HfNb₇C₂N₆ (space group Pmm2, no. 25), -2.4% biaxial strain in the (100) plane by r²SCAN -> lattice constant a 4.453 Å, lattice constant b 4.312 Å, lattice constant c 8.802 Å, density 9.207 g/cm³, mean distance to the nearest neighbour 2.161 Å, shortest distance from Nb to its first shell of neighbours 2.156 Å
2H-germanium, +2.4% biaxial strain in the (0001) plane by PET-MAD-S 1.6 (machine-learned potential) -> volume 24.0 Å³/atom [experimental value: unstrained Ge (Fd-3m): volume = 22.64 Å³/atom (298 K, diffraction)]
TiMoSi₄ (space group Amm2, no. 38), -1.6% uniaxial strain along [100] by GGA-PBEsol -> lattice constant a 3.517 Å, lattice constant b 3.478 Å, lattice constant c 13.57 Å, density 5.125 g/cm³, mean distance to the nearest neighbour 2.478 Å, shortest distance from Si to its first shell of neighbours 2.404 Å
HfW2TiO8 (space group Pmmm), -2.4% biaxial strain in the (010) plane, other dimensions held by LAK -> density of states within about 0.4 eV of the Fermi level 0.533 states/eV per atom